Calculated properties

compound & space group & case & functional & remark & result & experiment \\
\hline
Sc₄P₃S & Cmmm, orthorhombic & - & DFT (PBEsol) & - & bulk modulus 106 GPa & - \\
Sc₄RuCo & I422, tetragonal & - & hybrid DFT (HSE06) & without LO-TO splitting & top optical phonon 263 cm⁻¹ & - \\
SnGeSi & P3̄m1, trigonal & - & DFT-LDA & - & density of states within about 0.2 eV of the Fermi level 0.050 states/eV per atom & - \\
NiPdZn₂As₂ & P4̄m2, tetragonal & under uniaxial strain of +0.75% in the [100] direction & HSE12s & - & volume 16.1 Å³ per atom & - \\
Ag₃Al₅ & P4mm, tetragonal & - & DFT (r2SCAN) & - & lattice constant a 2.872 Å; lattice constant c 15.79 Å; density 5.844 g/cm³; mean distance to the nearest neighbour 2.803 Å & - \\
arsenopyrite-type FeAsTe & - & - & DFT (r2SCAN) & - & lowest optical phonon at the zone centre (negative if imaginary) 102.7 cm⁻¹ & - \\
SbCl2Br & P1 & - & G0W0+BSE & - & binding energy of the lowest direct exciton 0.704 eV; energy of the lowest bright exciton 3.034 eV; refractive index at 589 nm with excitons 2.396 & - \\
CsPdCl₃ & C2/m, monoclinic & - & DFT (PBEsol) & without LO-TO splitting & top optical phonon 352 cm⁻¹ & - \\
PdPtSn₂S₈ & P1̄, triclinic & - & mTASK & - & mean electron mass 0.70 electron masses & - \\
AgGaSiSe₄ & I4̄, tetragonal & - & DFT (PBEsol) & - & static permittivity 10.4 & - \\
ScSnTe & P4/nmm, tetragonal & (001) biaxial strain, ε = -1% & DFT-LDA & - & calculated band gap 0.00 eV & - \\
Sc₂CSe & P6₃/mmc, hexagonal & - & DFT (PBEsol) & without LO-TO splitting & top optical phonon 569 cm⁻¹ & - \\
NiAl & Pmmn & - & OFR2 & - & volume 12.1 Å³ per atom & NiAl (Pm-3m): volume = 11.96 Å³/atom (diffraction) \\
ordered KLi₂P₀.₅Sb₀.₅ & Pmm2, orthorhombic & - & hybrid DFT (HSE06) & without LO-TO splitting & top optical phonon 458 cm⁻¹ & - \\
monoclinic magnesium wolframate & - & (001) biaxial strain, ε = -0.8% & DFT (r2SCAN) & - & lowest optical phonon at the zone centre (negative if imaginary) 99.31 cm⁻¹; mean electronic relative permittivity 4.128; long-wavelength refractive index (mean over directions) 2.032 & unstrained MgWO4 (P2/c): refractive index = 2.0478 (at 633 nm, middle principal value, prism coupler) \\
Ni₂InF₈ & C2/m, monoclinic & - & PBEsol+SOC & not the ground state & calculated band gap 0.00 eV & - \\